C15 CaAl2 (space group Fd-3m) by PET-OMAD-S (machine-learned potential) → mean atomic volume 20.9 Å3/atom; vs measured: volume 21.49 Å³/atom (diffraction)